Simulation summary

## Ba$_4$I$_2$PbSe (P2/m, monoclinic), (001) biaxial strain, ε = -4.5%
LAK results
average volume per atom: 43.9 Å³ per atom

## lead metastannate (PbSnO$_3$) (R$\bar{3}$, rhombohedral)
PET-MAD-S 1.6 (machine-learned potential) results
remark: doubtful: it relaxed to a cell whose proportions differ from the given one's by over 8%
average volume per atom: 17.5 Å³ per atom
expt.: PbSnO3 (Fd-3m): volume = 15.39 Å³/atom (diffraction)

## CF$_2$N$_2$Sr$_2$ (P$\bar{3}$m1, trigonal)
hybrid DFT (HSE06) results
average volume per atom: 17.0 Å³ per atom

## LuNiSi (I4$_1$md, tetragonal)
DFT (r2SCAN) results
average volume per atom: 17.0 Å³ per atom